Simulation summary

Q: What does r²SCAN give for Al₂MgN₄Si (space group I-42m, tetragonal)?
A: The magnetic moment is 0.00 μB/atom.

Q: What does r²SCAN give for B₄Cr₃ (space group Immm, orthorhombic)?
A: The magnetic moment is 0.00 μB/atom.

Task: estimate the HSE result for andalusite (Al₂O₅Si).
Answer: magnetic moment 0.00 μB/atom

Experiment gives AlCoMn2 (F-43m) a net moment of 0.482 μB/atom (on a polycrystal).
Q: What does r²SCAN give for AlCoMn₂ (space group F-43m, cubic)?
A: The magnetic moment is 0.49 μB/atom.

Task: estimate the r²SCAN result for Fe₄Si₂Y (space group Pnnm, orthorhombic).
Answer: magnetic moment 1.31 μB/atom

Task: estimate the r²SCAN result for Al₂BaGe₂ (space group P-3m1, trigonal).
Answer: magnetic moment 0.00 μB/atom

Q: What does r²SCAN give for MgO₆Sr₂W (space group Fm-3m, cubic)?
A: The magnetic moment is 0.00 μB/atom.

Task: estimate the GGA-PBEsol result for Ge₃LaV (space group P6₃/mmc, hexagonal).
Answer: magnetic moment 0.00 μB/atom